Calculated properties

* L12 AuPd3: DFT (r2SCAN) density 13.76 g/cm³, energy above competing phases 0 meV/atom, cohesive energy 3.99 eV/atom, states at Fermi level 1.03 per eV per atom
* ZrSnSe4 (Imm2): DFT (r2SCAN) shear modulus 13 GPa, Young's modulus 31 GPa
* InNbS2 (P-6m2): r²SCAN+rVV10 density 5.72 g/cm³, energy above competing phases 31 meV/atom, cohesive energy 4.90 eV/atom, states at Fermi level 0.32 per eV per atom
* rippite (NbKSi2O7): hybrid DFT (HSE06) calculated band gap 5.4 eV
* In2HgSe3 (R3m, no. 160): r²SCAN+rVV10 density 6.25 g/cm³, energy above competing phases 127 meV/atom, cohesive energy 2.79 eV/atom
* SnBa2Te3 (Pnma, no. 62): r²SCAN+rVV10 volume 39 Å³ per atom
* La2C2Se (C2/c), (31-1) surface: DFT (r2SCAN) surface energy 0.6 J/m²
* Al2ZnGeN4 (I-42m, no. 121), (102)-oriented surface: r²SCAN+rVV10 surface energy 2.5 J/m²
* CdMgGe2P4 (I-4, no. 82): HSEsol, of the electrons alone, at long wavelengths birefringence 0.032, refractive index 2.996
* Lu2SiI2 (R-3m): DFT (r2SCAN) bulk modulus 20 GPa
* alpha-copper(II) orthovanadate (P-1, no. 2): r²SCAN+U free path beyond which half of the heat is carried at 300 K by the Boltzmann equation in r2SCAN+U 6.7 nm, share of the heat-carrying phonons' scattering that is by four-phonon collisions at 300 K by the Boltzmann equation in r2SCAN+U 23.0 %
* Li2CaSiO4 (lithium calcium silicate) (I-42m, no. 121): PBEsol, with HSE06's band energies weighted electron mobility, the mobility times the density-of-states mass to the power 3/2 18 cm²/(V s), electron mobility along c, where the crystal is tetragonal, trigonal or hexagonal 48 cm²/(V s)
* InGaAl2O6 (C2/c), (100) surface: DFT (r2SCAN) ionization potential 7.6 eV
* antiperovskite Sr3SbN: r²SCAN+rVV10 volume 28 Å³ per atom
* monoclinic magnesium tungstate, gap: G0W0: r²SCAN with the gap of G0W0@r²SCAN, with independent particles highest principal long-wave refractive index 2.10, energy of the single oscillator that stands for its dispersion 9.1 eV
* Y2AsO (Pmmn, no. 59): DFT (r2SCAN) least plasma energy over polarisations 0.25 eV, ratio of the second-greatest to the greatest of the three principal plasma energies 0.63, share of sunlight that a flat surface absorbs 68 %, transmittance of daylight through a film 200 nm thick 1 %, plasmonic quality −ε1/ε2 at 555 nm 0.00, reflectance at 555 nm 27 %
* InZr (P4/mmm, no. 123): DFT (r2SCAN) formation energy -0.4 eV per atom
* CoFe (R-3m, no. 166): DFT (r2SCAN) volume 12 Å³ per atom [measured: CoFe (Pm-3m): volume = 11.66 Å³/atom (diffraction)]
* Zr5Si3 (I4/mcm, no. 140), (112)-oriented surface: DFT (r2SCAN) surface energy 1.9 J/m²
* orthorhombic barium orthosilicate: DFT (r2SCAN) lattice thermal conductivity in its best direction at 300 K by the Boltzmann equation in r2SCAN 1.26 W/(m K)
* delafossite AgLuO2: HSE06, of the electrons alone, at long wavelengths birefringence 0.056, refractive index 2.076
* Sb2Te2S (R-3m): strained cells' stresses (r²SCAN+D4) longitudinal modulus, as AMSET was given it 53 GPa
* Li3CdIn (R3m): DFT-PBEsol density 4.56 g/cm³, energy above competing phases 5 meV/atom, states at Fermi level 0.29 per eV per atom
* InV2C (P63/mmc, no. 194): DFT (r2SCAN) formation energy -0.4 eV per atom
* η-manganese(II) nitride: DFT-PBEsol largest spin polarisation along any direction of a current that phonons alone scatter 0.00 %, size of the mean spin polarisation of a current that phonons alone scatter 0.00 %, phonon-limited resistivity at 300 K along the best direction 45.90 μΩ cm
* hexagonal close-packed nickel, (0001)-oriented surface: DFT (r2SCAN) surface energy 2.0 J/m² [measured: Ni (Fm-3m): mean surface energy = 1.82 J/m²]
* Ga3Co (P42/mnm, no. 136): DFT (r2SCAN) phonon-limited resistivity at 300 K along the best direction in r2SCAN, with any correction for spin-orbit coupling 69.18 μΩ cm
* Mo3Ta (Immm, no. 71): G0W0@r²SCAN lifetime of electrons at 2 eV by G0W0 18.1 fs, inelastic mean free path of electrons at 2 eV by G0W0 8.3 nm, inelastic mean free path of electrons at 5 eV by G0W0 1.2 nm, lifetime of holes at 2 eV by G0W0 9.1 fs, inelastic mean free path of holes at 2 eV by G0W0 4.0 nm
* ilmenite-type lithium metaarsenate, element: Li: r²SCAN+rVV10, harmonic root-mean-square displacement of Li along one axis at 298 K by r2SCAN 0.112 Å
* Tl3O4 (Fd-3m): DFT-PBEsol formation energy -0.7 eV per atom
* BiSbSeBr (R-3m): hybrid DFT (HSE06) calculated band gap 0.3 eV
* NiCoLa4 (P21/m, no. 11), (100)-oriented surface, spin polarization neglected: DFT (r2SCAN) surface energy 0.8 J/m²